Simulation summary

formula, space group, case, functional, remark, result, expt.
Br3 Cl3 K1 Na2 Y1, P1, -, r2SCAN meta-GGA, -, alloy formation enthalpy from the R3 parent compounds KNa2YCl6 and KNa2YBr6 2.045 meV atom⁻¹, -
Cd3 Pb4 Se8 Sn1, Pm, -, r2SCAN meta-GGA, -, unit-cell edge length a 8.445 Å; unit-cell parameter b 4.211 Å; c-axis lattice parameter 12.08 Å, -
germanium(IV) sulfide, I-42d, "rhenium-for-germanium substitution (Re_{Ge}), substituted fraction x = 1/10", r2SCAN meta-GGA, -, total spin moment per cell 1 μ_B; maximum site-projected spin moment 0.647 μ_B, -
VSn3S4Se4, P2/m, "Sb substituting for S (next to 3 Sn), 1 in 8", rVV10, -, density of electronic states g(E) within roughly 0.4 eV on either side of the Fermi level 0.334 states/eV per atom; electron spin polarization in an energy window around EF 20.66 %; total spin moment per cell 1.611 μ_B; maximum site-projected spin moment 1.085 μ_B, -
TiFe2In, P4/mmm, "(110) surface, 4.2 Å film", PBEsol+DMFT, -, largest screened d-shell local moment in the paramagnetic phase 1.156 μ_B; largest instantaneous d-electron local moment 2.071 μ_B; effective mass enhancement 2.399, -
B4 Mo2 Nb1 V1(010) slab, Amm2, t_film = 7.9 Å, r2SCAN meta-GGA, -, density of electronic states g(E) within roughly 0.2 eV on either side of the Fermi level 0.707 states/eV per atom, -
Al1 Li2 Pd6 Pt3, C2/m, -, r²SCAN+SOC, -, enthalpy of formation -0.42 eV per atom, -
Ba1 In4 O8 Sr1, Pm, -, LDA (VWN), doubtful: it includes the strain energy of another functional's geometry, alloy formation enthalpy from the P21/m parent compounds BaIn2O4 and SrIn2O4 6.016 meV atom⁻¹, -
Cu1 Hf2 Pd1, P4/mmm, "scandium-for-hafnium substitution (Sc_{Hf}), substituted fraction x = 1/16", r2SCAN meta-GGA, -, density of electronic states g(E) within roughly 0.4 eV on either side of the Fermi level 0.855 states/eV per atom, -
As1 Sb3 Sn2 Zn2, C2, "bismuth-for-antimony substitution (Bi_{Sb}) (site 1 of 2), substituted fraction x = 1/12", SOGGA, doubtful: it includes the strain energy of another functional's geometry, substitution energy 0.26 eV, -
N4 Y1 Zr4(001) slab, I4/m, t_film = 4.5 Å, r2SCAN meta-GGA, -, γ_surf 1.53 J/m^2, -
O3 Ti1 V1(100) slab, P21/m, t_film = 9.1 Å, DFT (PBEsol), doubtful, γ_surf 1.59 J/m^2, -
Bi1 Sb1 Sc2, R-3m, "neutral scandium vacancy defect (Vac_{Sc}), 28 atoms per supercell", r2SCAN meta-GGA, -, density of electronic states g(E) within roughly 0.4 eV on either side of the Fermi level 0.290 states/eV per atom, -
aluminium phosphide(001) slab, P42/mnm, t_film = 7.8 Å, HSE06 hybrid DFT, -, electron affinity (EA) 3.48 eV, -
Al3 Ni1 Ti2(10-10) slab, P63/mmc, t_film = 13.2 Å, DFT (PBEsol), -, density of electronic states g(E) within roughly 0.2 eV on either side of the Fermi level 1.079 states/eV per atom; electron spin polarization in an energy window around EF -3.30 %; maximum site-projected spin moment 0.477 μ_B, -
CaTaNbRu3, I4/mmm, -, DFT-LDA, -, density of electronic states g(E) within roughly 0.4 eV on either side of the Fermi level 0.632 states/eV per atom, -
Br1 F3 Rb1 Sb1(010) slab, P-1, t_film = 6.8 Å, r2SCAN meta-GGA, -, γ_surf 0.14 J/m^2, -
As2 Pt1 Y2(10-10) slab, P63mc, t_film = 14.7 Å, r2SCAN meta-GGA, -, γ_surf 1.38 J/m^2, -
barium indate, Pmm2, "neutral hydrogen in an interstitial position (H_{i}), 36 atoms per supercell", DD-RSH-CAM, -, calculated HOMO-LUMO gap 1.423 eV; total spin moment per cell 1 μ_B; maximum site-projected spin moment 0.177 μ_B, -
N2 S1 Sb1 Ti4, P-6m2, -, DFT (PBEsol), -, lowest q = 0 optical phonon frequency ν_opt (minus sign if imaginary) 105.2 cm^-1, -
Ag2 Sc1 Y3(101) slab, P4/mmm, t_film = 10.2 Å, r²SCAN+D3(BJ)-ATM, -, density of electronic states g(E) within roughly 0.2 eV on either side of the Fermi level 1.054 states/eV per atom, -
Ca1 Ge1 P1 Rh2(100) slab, I4mm, t_film = 8.0 Å, r2SCAN meta-GGA, -, mean nearest-neighbour distance 2.460 Å; extent of the slab's atomic coordinates along the surface normal 6.523 Å; minimum distance between any two atoms 2.267 Å, -
As2 Ga4 N1 P1, Pmm2, "sulfur-for-phosphorus substitution (S_{P}), substituted fraction x = 1/4", DFT (PBEsol), -, density of electronic states g(E) within roughly 0.4 eV on either side of the Fermi level 0.097 states/eV per atom, -
copper(III) fluoride, -, "neutral fluorine vacancy defect (Vac_{F}) in a sheet, 32 atoms per supercell", HSE06 hybrid DFT, doubtful, electron affinity (EA) 9.06 eV, -
Cd2SnSe3S, P1, -, PET-OMAD-S (machine-learned potential), -, shear modulus (VRH average) 15.04 GPa; E_VRH 38.50 GPa; highest zone-center phonon frequency of the computed cell 315.0 cm^-1; alloy formation enthalpy from the I-4 parent compounds Cd2SnSe4 and Cd2SnS4 1.457 meV atom⁻¹; Hill-averaged Poisson ratio 0.280; longitudinal wave speed cL in a polycrystal 3.022 km/s, -
zinc aluminate, Cmcm, -, SevenNet-0+D3(BJ) (machine-learned potential), -, shear modulus (VRH average) 67.54 GPa; E_VRH 182.9 GPa; highest zone-center phonon frequency of the computed cell 718.5 cm^-1; Hill-averaged Poisson ratio 0.354; longitudinal wave speed cL in a polycrystal 7.778 km/s; S-wave velocity of the polycrystalline material 3.697 km/s, "ZnAl2O4 (Fd-3m): Young's modulus = 282 GPa (polycrystal); ZnAl2O4 (gahnite, Fd-3m): shear modulus = 95.1 GPa (Voigt-Reuss-Hill average, Brillouin scattering)"
MgZn2-type BaMg2, -, "lanthanum-for-barium substitution (La_{Ba}), substituted fraction x = 1/12", DFT (PBEsol), -, substitution energy 0.25 eV, -
Ag1 In5 S4 Se4, P-42m, "zinc-for-indium substitution (Zn_{In}) (next to 2 S and 2 Se), substituted fraction x = 1/10", AM05, "doubtful: a missing or small moment may come from starting with too little spin, or none", total spin moment per cell 0.000 μ_B; maximum site-projected spin moment 0.000 μ_B, -
LiNbO3-type zinc metagermanate, R3c, "rhodium-for-germanium substitution (Rh_{Ge}), substituted fraction x = 1/8", r2SCAN meta-GGA, -, calculated widest DOS gap near the Fermi level EF 1.645 eV; calculated HOMO-LUMO gap 0.292 eV, -
CoAgCu5, R3m, -, r2SCAN meta-GGA, -, unit-cell edge length a 2.590 Å; c-axis lattice parameter 44.60 Å; mass per unit volume 9.316 g/cm³; mean nearest-neighbour distance 2.536 Å; minimum distance between any two atoms 2.521 Å, -
YDS, P21/m, "lutetium-for-yttrium substitution (Lu_{Y}), substituted fraction x = 1/8", MACE-MPA-0+D3(BJ) (machine-learned potential), -, substitution energy -0.20 eV, -
Cu4Zn2Ge2S4Te3Se, P1, -, DFT (PBEsol), -, volume 21.4 A^3/atom, -